hexagonal La2O3 in P-3m1, (11-20) surface, 9.8 Å film by GGA-PBEsol -> E$_{vac}$ − E$_{VBM}$ 3.9 eV
monoclinic Ni$_{3}$Ru$_{5}$Ge$_{2}$Si$_{2}$ in Pm by GGA-PBE (remark: doubtful: it includes the strain energy of another functional's geometry) -> E$_{form}$ -0.2 eV per atom
monoclinic zirconium titanate in P2$_{1}$, (100) slab, 14.5 Å thick by GGA-PBE -> E$_{vac}$ − E$_{VBM}$ 7.0 eV
monoclinic silica in C2, neutral vacancy on the silicon sublattice (site 1 of 3), supercell of 24 atoms, under silicon-rich conditions by PET-OMat-S (machine-learned potential) -> E$_{f}$ 15.4 eV
tetragonal AuTl$_{2}$ in I4/mcm by SevenNet-0 (machine-learned potential) -> cell volume per atom 27 Å^3/atom; vs measured: volume 24.60 Å³/atom (diffraction)
monoclinic Li$_{6}$VPO$_{8}$ in Pm by PET-OMat-S (machine-learned potential) -> VRH shear modulus G 39.78 GPa, Young's modulus (Voigt–Reuss–Hill average) 99.41 GPa, highest Γ-point phonon frequency of the simulation cell 978.4 1/cm, Li$_{3}$VO$_{4}$–Li$_{3}$PO$_{4}$ mixing energy (Pmn21 endmembers as reference) 2.140 meV per atom, ν$_{H}$ 0.249, longitudinal acoustic velocity (polycrystalline average) 6.897 km s⁻¹
wurtzite aluminum antimonide in P6$_{3}$mc, (11$\bar{2}$0) slab, 6.5 Å thick by r²SCAN -> surface energy γ 0.6 J m-2
monoclinic Si$_{5}$C$_{4}$Ge in Cm, neutral hydrogen interstitial defect, 30 atoms per supercell by r2SCAN+SOC -> electronic density of states near the Fermi level (within about 0.4 eV) 0.048 states/eV per atom
orthorhombic LiCuBr$_{2}$ in Pmn2$_{1}$, (100) slab, 6.0 Å thick by HSEsol -> calculated bandgap energy 3.9 eV
trigonal In$_{2}$PN in P3m1, gallium dopant on an indium site (next to 3 N and 1 P), 1 out of 18 by PET-MAD-S 1.6 (machine-learned potential) -> ΔE$_{sub}$ 0.3 eV
MnP-type cobalt monophosphide, copper dopant on a cobalt site, 1 out of 16 by GGA-PBEsol -> lattice parameter along the a axis 5.015 Å, b-axis lattice constant 3.246 Å, unit-cell parameter c 5.500 Å, doped-site bond distance d$_{avg}$, averaged over the 10 nearest neighbours 2.457 Å, relative variation of the volume per atom 1.159 %
tetragonal B$_{2}$Te$_{5}$ in I4/m, (100) slab, 11.5 Å thick by revPBE (remark: doubtful: it includes the strain energy of another functional's geometry) -> surface energy γ 0.1 J m-2
trigonal MoSi$_{3}$C$_{4}$ in P3m1 by GGA-PBE -> lattice parameter along the a axis 3.109 Å, unit-cell parameter c 10.64 Å
rhombohedral Ti$_{2}$CO in R$\bar{3}$m, neutral vacancy on the carbon sublattice, 28-atom host supercell, chemical potentials taken from the elemental phases by PET-OMAD-S (machine-learned potential) -> E$_{f}$ 2.3 eV
LiAg2Cd in P4/mmm, (110) surface, 6.8 Å film by PBE+D3(BJ) -> work function Φ 3.9 eV
fcc aluminum by r²SCAN -> cell volume per atom 16 Å^3/atom; vs measured: volume 16.41 Å³/atom (diffraction)
trigonal GaB$_{2}$As$_{3}$ in P3m1, neutral fluorine interstitial defect, 36-atom host supercell, chemical potentials taken from the elemental phases by r²SCAN -> E$_{f}$ -2.4 eV
orthorhombic aluminum niobate in Pbcn, (010) slab, 16.9 Å thick by r²SCAN -> E$_{vac}$ − E$_{VBM}$ 7.1 eV
tetragonal Y$_{3}$InP$_{2}$N$_{2}$ in P4/mmm by SevenNet-0 (machine-learned potential) -> incompressibility 107 GPa
Cd$_{2}$FeCoBr$_{8}$, 2D slab by r²SCAN (remark: doubtful: the cell isn't fully relaxed) -> magnetic moment 0.6 μ_B/atom
orthorhombic YScInN$_{3}$ in Imm2 by GGA-PBEsol -> lattice parameter along the a axis 3.305 Å, b-axis lattice constant 4.686 Å, unit-cell parameter c 9.806 Å, mass per unit volume 6.358 g cm⁻³, avg. NN distance r$_{NN}$ 2.282 Å, minimum distance between any two atoms 2.241 Å
W4S5Te3 in P3m1, Nb substituting for W (site 4 of 4), 1 in 12 by PBE+D3(BJ) -> ΔE$_{sub}$ -1.4 eV
AgGaO2 in P3m1, (11-20) surface, 4.6 Å film by GGA-PBE -> E$_{vac}$ − E$_{VBM}$ 6.0 eV
trigonal Mo$_{4}$S$_{4}$SeTe$_{3}$ in P3m1, vanadium dopant on a molybdenum site (next to 6 S), 8.33% V substitution by PBE+D3(BJ) (remark: doubtful) -> total spin moment m$_{s}$ of the cell 0.141 μB, maximum spin magnetic moment on a single atom 0.032 μB